Calculations on NbCsF$_{6}$ (space group No. 166) with HSE06 yield a V/N of 20.4 Å³ per atom. In the lab, NbCsF6 (R-3) shows a volume of 18.22 Å³/atom (diffraction).

Calculations on Pb$_{2}$GaFe$_{3}$ (space group No. 191) with LAK (remark: doubtful: it includes the strain energy of another functional's geometry) yield a formation energy from the elements of 0.39 eV/atom.

Calculations on Pt2Mo-type Ni$_{2}$V (space group No. 71) (+3% uniaxial deformation along [001]) with r2SCAN yield a V/N of 11.2 Å³ per atom. As measured, unstrained Ni2V (Immm) has a volume of 11.57 Å³/atom (diffraction).

Calculations on Al$_{2}$Li$_{2}$Se$_{3}$Te (space group No. 5) with PBEsol yield a harmonic average of the effective mass of holes over crystal directions of 0.526 m₀, a G$_{Hill}$ of 15.80 GPa, an E$_{VRH}$ of 41.41 GPa, an isotropic Poisson ratio (VRH) of 0.310 and a polycrystalline P-wave velocity of 3.951 km/s.

With PBEsol, we obtain for Al$_{2}$GaN$_{3}$ (space group No. 9) a computed band gap E$_{g}$ of 3.21 eV. Measurements on Al2GaN3 (alloy, P63mc) find a band gap of 4.87 eV (film, optical transmittance and reflectance).

Calculations on ordered In$_{0.5}$Al$_{0.5}$N (space group No. 166) (+1.6% (11-20) biaxial strain) with DSH yield a computed band gap E$_{g}$ of 2.84 eV. In experiments on In0.5Al0.5N (alloy, wurtzite, P63mc), the optical gap is 2.56 eV (film, sputtered on sapphire, degenerate n-type 10^20-10^21 cm-3, Burstein-Moss shifted).

With PET-OMAD-S (machine-learned potential), we obtain for AgCuAl2Se4 (space group I-42m) (remark: without LO-TO splitting) a highest-frequency Γ mode without LO–TO splitting of 374 cm^-1.

With PBEsol, we obtain for Ti (space group P6/mmm) (-1.2% uniaxial strain along [1-100]) (remark: doubtful: the average over energy may be far from the value at the Fermi level itself, and can even change the other way) a density of states within about 0.2 eV of the Fermi energy of 0.987 states/eV per atom.

With PBEsol, we obtain for Zn$_{3}$MgS$_{3}$Te (space group No. 38) a formation energy from the elements of -0.84 eV/atom.

Calculations on Hg$_{2}$MgTe$_{3}$ (space group No. 44) (at 4 GPa) with LDA (VWN) yield a computed smallest direct gap of 0.270 eV.

With HSE06, we obtain for AgLuO (space group No. 129) a density of states within about 0.2 eV of the Fermi energy of 0.152 states/eV per atom, a G$_{Hill}$ of 28.89 GPa, an E$_{VRH}$ of 76.74 GPa, a C11 of 124.5 GPa, a C12 of 76.20 GPa and a C13 of 40.90 GPa.

Calculations on NiCu3In2 (space group P-3m1) (-1.2% biaxial strain in the (10-10) plane) with PBEsol (remark: without LO-TO splitting) yield a highest-frequency Γ mode without LO–TO splitting of 205 cm^-1.

Calculations on CsZn4P3 (space group P4/mmm) (-1.2% uniaxial strain along [001]) with PBEsol+D3(BJ) yield a V/N of 19.4 Å³ per atom. In the lab, unstrained CsZn4P3 (P4/mmm) shows a volume of 21.56 Å³/atom (200 K, diffraction).

Calculations on Y3InN (space group Pm-3m) with PBEsol yield a formation energy from the elements of -1.14 eV/atom.

Calculations on Pt$_{3}$Ru$_{2}$ (space group No. 166) (+1.6% (0001) biaxial strain) with PBEsol yield a V/N of 14.7 Å³ per atom.

With r2SCAN, we obtain for NbLaCa$_{2}$O$_{6}$ (space group No. 148) a frequency of the lowest Γ-point optical mode (negative values denote imaginary frequencies) of 109.4 cm^-1, an average high-frequency dielectric constant of 4.264, a directionally averaged long-wavelength refractive index of 2.065 and an extraordinary minus ordinary refractive index of 0.009.

Calculations on RhAcH$_{6}$ (space group No. 166) (-3% (0001) biaxial strain) with PBEsol yield an E$_{strained}$ − E$_{unstrained}$ of 8.270 meV/atom and a half-trace of the in-plane stress tensor (compression negative) of -4.715 GPa.

Calculations on Zn4SSeTe2 (space group Cm) (+3% uniaxial strain along [010]) with PBEsol yield an E$_{strained}$ − E$_{unstrained}$ of 4.669 meV/atom and a uniaxial stress σ (positive in tension) of 2.027 GPa.

Calculations on AlZnMoTi (space group No. 47) (lattice parameters set to TiMoAuAl values) with rSCAN yield a density of states within about 0.2 eV of the Fermi energy of 0.484 states/eV per atom and an average band velocity magnitude at E$_{F}$ of 4.318 10⁵ m/s.

With HSEsol, we obtain for In$_{2}$Nb (space group No. 123) (remark: without LO-TO splitting) a highest-frequency Γ mode without LO–TO splitting of 204 cm^-1.

With HSE06, we obtain for MoMnTa$_{8}$ (space group No. 2) a formation energy from the elements of 0.05 eV/atom.

Calculations on Ru3ZnGa2 (space group P4/mmm) with PBEsol yield a bulk modulus B of 220 GPa.

Calculations on WTiS$_{2}$Te$_{2}$ (space group No. 156) with HSE06+D3(BJ) (remark: without LO-TO splitting) yield a highest-frequency Γ mode without LO–TO splitting of 427 cm^-1.

Calculations on W$_{4}$InAlCu$_{2}$O$_{16}$ (space group No. 5) with r2SCAN yield a formation energy from the elements of -2.13 eV/atom.